First-principles data

[HSE06] SrSn2Te3 (Pmc21), neutral Sn vacancy (6-fold site), 24-atom cell: computed largest energy gap near the Fermi level = 1.127 eV, computed energy of the lowest unoccupied state relative to the highest occupied state = 0.000 eV
[HSE06] skippenite (Bi2Se2Te) (R-3m): computed largest energy gap near the Fermi level = 1.303 eV, computed energy of the lowest unoccupied state relative to the highest occupied state = 1.303 eV; vs experiment: Bi2Se2Te (alloy, R-3m): band gap 0.25 eV (ARPES at 10-80 K)